{"compound": "SnSi6C7", "space_group": "No. 160", "system": "Ga_Si (site 5 of 6), 5.56% Ga-doped", "method": "DFT (PBEsol)", "lattice constant a [Å]": 3.152, "lattice constant c [Å]": 54.60, "mean distance from the doped site to its 4 nearest neighbours [Å]": 2.005, "change in volume per atom [%]": 0.764}
{"compound": "NiCuAl5", "space_group": "No. 160", "method": "DFT (PBEsol)", "lattice constant a [Å]": 2.781, "lattice constant c [Å]": 44.47}
{"compound": "AlB2-type ZrB2", "method": "DFT (PBE)", "lattice constant a [Å]": 3.168, "lattice constant c [Å]": 3.535, "experiment": "a = 3.167, c = 3.531 Å (AlB2-type hexagonal (C32), ceramic, X-ray diffraction)"}
{"compound": "Ti2GeO6", "space_group": "No. 21", "method": "DFT (PBEsol)", "lattice constant a [Å]": 5.659, "lattice constant b [Å]": 9.687, "lattice constant c [Å]": 6.173, "density [g/cm³]": 2.594, "mean distance to the nearest neighbour [Å]": 1.770, "mean distance from Ge to its 4 nearest neighbours [Å]": 1.743}